compound, space group, case, theory, remark, result, experiment
antifluorite K2S, -, +1% uniaxial strain along [111], DFT (PBEsol), -, energy relative to the unstrained structure 0.214 meV atom⁻¹; applied uniaxial stress (σ > 0 for tension) 0.231 GPa, -
T2-MgAl2C2, P-3m1, at 4 GPa, DFT (PBEsol), without LO-TO splitting, top zone-centre optical mode 671 cm-1, -
indium phosphide (InP), -, "+3% uniaxial strain along [001], other dimensions held", SCAN, -, computed smallest direct gap 0.761 eV, unstrained InP (F-43m): band gap = 1.29 eV (298 K)
hcp Cd, -, at 4 GPa, DFT (r2SCAN), doubtful: the cell's symmetry or starting geometry may have kept it from a lower structure, volume 20.2 Å³/atom, Cd (P63/mmc) at ambient pressure: volume = 21.59 Å³/atom (diffraction)
TiAl3-type InPd3, I4/mmm, -, DFT (r2SCAN), -, "bulk resistivity × MFP, basal plane 12.73 10⁻¹⁶ Ω m²; ρ_0 × λ (∥ c) 9.516 10⁻¹⁶ Ω m²", -
Ga, Cmce, +3.6% shear strain between [010] and [001], DFT (PBEsol), -, "electronic density of states near the Fermi level (within about 0.2 eV) 0.217 states/eV per atom; mean carrier speed at the Fermi energy 7.822 10⁵ m/s; Drude ħω_p (rms average over x, y and z) 6.139 eV; bulk resistivity × MFP, directional mean 16.03 10⁻¹⁶ Ω m²; energy relative to the unstrained structure 3.127 meV atom⁻¹; shearing stress (τ) 1.423 GPa", -
zinc-blende CdS, -, +2.4% biaxial strain in the (001) plane, WC, -, CBM effective mass 0.11 m_e, "unstrained CdS (wurtzite, P63mc): electron mass = 0.205 m_e (single crystal, exciton magneto-absorption)"
intermetallic CuAl, Pm-3m, -, DFT (PBE), -, volume 13.4 Å³/atom, CuAl (C2/m): volume = 14.03 Å³/atom (diffraction)
indium aluminum nitride (InAl2N3), I-4m2, -, DFT (PBEsol), -, elastic modulus C33 233.6 GPa; elastic modulus C44 123.0 GPa; Hill-averaged Poisson ratio 0.287; Vickers hardness (empirical model) 13.28 GPa; longitudinal sound speed in the polycrystalline material 7.779 km s⁻¹; transverse sound velocity v_t of the polycrystalline aggregate 4.248 km s⁻¹, -
intermetallic MoZn3, P63/mmc, -, DFT (PBE), doubtful, electronic density of states near the Fermi level (within about 0.2 eV) 0.268 states/eV per atom, -
sodium tin silicide (NaSnSi), P4/nmm, on the lattice of NaAlSi, DFT (PBEsol), -, average nearest-neighbor distance 2.767 angstrom; Sn-site bond length averaged over the 4 nearest neighbours 2.745 angstrom, -
CaMg2Sb2, P-3m1, -, DFT (LDA), -, volume 27.2 Å³/atom, volume = 28.51 Å³/atom (diffraction)
Zn2STe, R3m, -, DFT (PBE), -, volume 24.5 Å³/atom, -
CsCl-type RuAl, -, at 12 GPa, PET-OMAD-S (machine-learned potential), -, longitudinal sound speed in the polycrystalline material 6.976 km s⁻¹; transverse sound velocity v_t of the polycrystalline aggregate 3.711 km s⁻¹; elastic Debye temperature θ_D 532.2 K, -
Lu, P63/mmc, at 1.5 GPa, PET-OMAD-S (machine-learned potential), -, G_VRH 28.26 GPa; VRH-averaged elastic modulus E 71.98 GPa; elastic modulus C11 95.72 GPa; elastic modulus C12 36.73 GPa; elastic modulus C13 26.49 GPa; elastic modulus C33 105.8 GPa, "Lu (P63/mmc) at ambient pressure: C11 = 86.2 GPa (single crystal), C12 = 32 GPa (single crystal), C33 = 80.9 GPa (295 K, measured values compiled by Hearmon); Lu (hcp, P63/mmc) at ambient pressure: shear modulus = 27.2 GPa (300 K), Young's modulus = 68.4 GPa, C13 = 27.8 GPa (single crystal, 198 K)"
fcc Ir, Fm-3m, +3% biaxial strain in the (001) plane, DFT (r2SCAN), -, "bulk resistivity × MFP, basal plane 3.656 10⁻¹⁶ Ω m²; ρ_0 × λ (∥ c) 4.143 10⁻¹⁶ Ω m²; energy relative to the unstrained structure 48.75 meV atom⁻¹; half-trace of the in-plane stress tensor (compression negative) 17.62 GPa", -